PBE gives LiMn4O8 in R-3m, #166 a calculated band gap of 0.00 eV.
LDA gives Cu2InAlO4 in P-3m1, #164 (using the Cu2GaAlO4 cell parameters) a calculated band gap of 0.83 eV.
PBE gives NbCl2Br2 in Cm (at 1.5 GPa) a calculated band gap of 0.81 eV.
PBEsol gives Mo2S2SeTe in P3m1 a calculated band gap of 0.31 eV.
LDA gives NaLiAs2Se4 in Cm, #8 a calculated band gap of 0.51 eV.
r²SCAN gives SnSi4C in P3m1, #156 ((0001)-plane biaxial strain: -1.6%) a calculated band gap of 0.00 eV.
HSE06@PBE predicts that Zn2SSe in R3m (at 3 GPa) has a calculated band gap of 2.77 eV.
PBEsol predicts that monoclinic CoGe in C2/m has a calculated band gap of 0.00 eV. Experiment gives CoGe (P213) a band gap of 0 eV (metallic, no gap).
HSE06@PBE gives LiBiPb2O6 in R3, #146 ((0001)-plane biaxial strain: -1.5%) (remark: doubtful: the step to a band edge, which was taken from another method's bands, may not hold here) a calculated band gap of 1.40 eV.
PBE gives ordered W0.5Mo0.5O3 in Cmcm, #63 ((001)-plane biaxial strain: -4.5%) a calculated band gap of 0.43 eV.
WC predicts that TaTiSi2 in Cmmm, #65 has a calculated band gap of 0.00 eV.
HSE06@PBE predicts that AgHgAsS3 in Cc has a calculated band gap of 2.03 eV. Experiment gives it a band gap of 1.9 eV (powder).
LDA predicts that ZrTiSe4 in P-3m1 (on the lattice of ZrTiS4) has a calculated band gap of 0.00 eV.
PBE gives Mn2Fe2Co10NiPd in I4/mmm a calculated band gap of 0.00 eV.
HSE06@PBE gives LaLuAl2O6 in P4/mmm, #123 (at p = 5 GPa) a calculated band gap of 4.97 eV.
LDA gives Sr2NbSnO6 in P4/mmm a calculated band gap of 0.00 eV.
RPBE gives Sc3InN4 in C2/m (C2/m order with 42% unlike pairs) a calculated band gap of 1.05 eV.
HSE06@PBE gives W2SSe3 in P-6m2 a calculated band gap of 1.01 eV.
GW (G0W0 from PBE) gives cubic SrSnO3 in Pm-3m (-1% uniaxial strain along [111]) a calculated band gap of 2.40 eV. In experiments on unstrained SrSnO3 (Pnma), the band gap is 3.93 eV.
PBEsol predicts that Ba2PbHf3O9 in P4/mmm (at 5 GPa) has a calculated band gap of 3.66 eV.
PBEsol gives ordered GeS0.5Te0.5 in Cm, #8 ((100)-plane biaxial strain: -3%) (remark: doubtful: the gap is so narrow that the bands may be crossed or inverted) a calculated band gap of 0.09 eV.
rVV10 gives TiSiO4 in P2/c, #13 (at p = 16 GPa) a calculated band gap of 2.45 eV.
PBEsol gives Pb2Zn2S3Se in P3m1 a calculated band gap of 0.63 eV.
GW (G0W0 from PBE) predicts that SrLaAlO4 in I4mm, #107 has a calculated band gap of 5.08 eV.